{"formula": "BaPb", "sg": "Cmcm", "xc": "DFT-r2SCAN", "cell volume per atom [Å³ per atom]": 41.8}
{"formula": "TiV2O7", "sg": "Cc", "xc": "r²SCAN+U+rVV10", "cell volume per atom [Å³ per atom]": 14.9}
{"formula": "As2S3", "sg": "R-3m", "xc": "r²SCAN+rVV10", "cell volume per atom [Å³ per atom]": 20.4, "observed": "As2S3 (P21/c): volume 23.38 Å³/atom (diffraction)"}
{"formula": "Li4WO5", "sg": "I4", "xc": "r²SCAN+U", "cell volume per atom [Å³ per atom]": 8.8}
{"formula": "ZnAl4As4Se", "sg": "R3m", "xc": "DFT-r2SCAN", "cell volume per atom [Å³ per atom]": 22.9}
{"formula": "CuAsTeSe", "sg": "Pnma", "xc": "HSE06+D3", "cell volume per atom [Å³ per atom]": 23.1}
{"formula": "LiMgTiNbO6", "sg": "R3", "xc": "r²SCANh", "cell volume per atom [Å³ per atom]": 10.5}
{"formula": "Ba5Sn3", "sg": "I4/mcm", "xc": "DFT-r2SCAN", "cell volume per atom [Å³ per atom]": 44.1, "observed": "volume 42.66 Å³/atom (diffraction)"}
{"formula": "LaCuSi2", "sg": "Cmcm", "xc": "DFT-r2SCAN", "cell volume per atom [Å³ per atom]": 18.7}
{"formula": "CsMnCrF7", "sg": "C2", "xc": "r²SCAN+U", "cell volume per atom [Å³ per atom]": 15.0}
{"formula": "CoRuN2", "sg": "I-42d", "xc": "DFT-r2SCAN", "cell volume per atom [Å³ per atom]": 10.6}
{"formula": "KDy2CuO4", "sg": "P-3m1", "xc": "r²SCAN+U", "cell volume per atom [Å³ per atom]": 15.7}